HSEsol run on Hf2Si (I4/mcm) finished: lowest optical phonon frequency at Γ (imaginary shown as negative) = 107.0 cm⁻¹
PET-MAD-S 1.6 (machine-learned potential) run on Hf2ZrRuN4 (P-6m2) finished: average volume per atom = 11.2 Å^3/atom
PBEsol run on AgIIn2S3 (Cm) (remark: without LO-TO splitting) finished: highest-frequency Γ mode without LO–TO splitting = 316 cm⁻¹
HSE06 run on AlGa3N3Sb (Cm), -1.2% biaxial strain parallel to (001) finished: average volume per atom = 14.3 Å^3/atom
r2SCAN+D3(BJ) run on YInO3 (Pnma), +0.8% biaxial strain in the (010) plane finished: average volume per atom = 12.9 Å^3/atom; vs observed: unstrained YInO3 (P63cm): volume = 13.86 Å³/atom (diffraction)
rVV10 run on HfSnSe2Te2 (P-3m1), -3.6% uniaxial strain along [0001], other dimensions held finished: mean density of states in a window of roughly ±0.2 eV centred on EF = 0.206 states/eV per atom, strain energy Es = 5.259 meV/atom, uniaxial stress (tension positive) = -1.656 GPa
r2SCAN run on CsGaHN (P3m1) (remark: doubtful) finished: CBM effective mass = 0.46 m₀
PBEsol run on GeO8Pb3 (R-3) finished: stiffness matrix element C44 = 54.13 GPa, Poisson's ratio from the Hill-averaged bulk and shear moduli = 0.319, aggregate compressional wave velocity VP = 5.191 km/s, S-wave velocity of the polycrystalline material = 2.678 km/s, Debye temperature (elastic) = 392.2 K
r2SCAN run on AgAuPtY (I-4m2), uniaxial strain ε = +0.5% along [001] finished: average volume per atom = 18.8 Å^3/atom
r2SCAN+D3(BJ) run on rhombohedral S2W, 1 GPa finished: average volume per atom = 17.6 Å^3/atom; vs observed: S2W (R3m) at ambient pressure: volume = 17.74 Å³/atom (diffraction)
HSE06 run on MgS2Zn (I-42d) finished: calculated energy band gap = 3.94 eV
AM05 run on Al3As3BSb (P3m1) finished: ΔHf = 0.02 eV/atom
vdW-DF3-opt1 run on Au4Rb4SSe2Te (Imm2) finished: directional harmonic mean hole mass ⟨1/mh*⟩⁻¹ = 0.734 m₀
PBEsol run on GeRu2SiY2 (P4mm), 4 GPa finished: length of lattice vector a = 4.150 Å, lattice parameter c = 6.413 Å, crystallographic density Dx = 7.226 g cm⁻³, ⟨dNN⟩ = 2.588 Å, mean bond length between the Y site and its 10 nearest neighbours = 3.023 Å
LDA run on Ge3MoSiW (Cm), uniaxial strain ε = +1% along [100] finished: mean density of states in a window of roughly ±0.2 eV centred on EF = 0.218 states/eV per atom, strain energy Es = 1.710 meV/atom, uniaxial stress (tension positive) = 3.782 GPa
PBEsol+SOC run on CrRu2V (P4/mmm) finished: mean density of states in a window of roughly ±0.4 eV centred on EF = 1.229 states/eV per atom, max. atomic spin moment ms = 2.086 Bohr magnetons, largest absolute orbital contribution to an atom's magnetic moment = 0.011 Bohr magnetons
PBEsol on HSE06 bands+SOC run on BaN2Ti (P4/nmm) (remark: doubtful) finished: electron mobility along the c axis at room temperature = 0.036 cm²/(V s)
r2SCAN-L run on Mg4NiRh (Cmmm), -2% biaxial strain in the (010) plane finished: average volume per atom = 16.2 Å^3/atom
PBEsol run on BaH6NiZn (P-6m2) finished: average volume per atom = 9.9 Å^3/atom
LDA run on Mg2S3TeZn2 (Amm2), 3 GPa finished: calculated energy band gap = 0.88 eV
MACE-MPA-0 (machine-learned potential) run on HgI4InSnTl (Cm) finished: B0 = 6 GPa
LAK run on ScYN2 (Pmmm) (remark: doubtful) finished: CBM effective mass = 0.24 m₀
r2SCAN run on Mg4S2SeTe (I-42m) finished: lowest optical phonon frequency at Γ (imaginary shown as negative) = 93.44 cm⁻¹, average ε∞ = 4.258, direction-averaged n(0) = 2.063, signed birefringence (nε − nω) = 0.009
PBEsol run on Cl6GeK2 (I4/m) finished: shear modulus (VRH average) = 5.35 GPa, polycrystalline Young's modulus (Hill) = 14.25 GPa, stiffness matrix element C11 = 25.27 GPa, stiffness matrix element C12 = 6.18 GPa, stiffness matrix element C13 = 11.37 GPa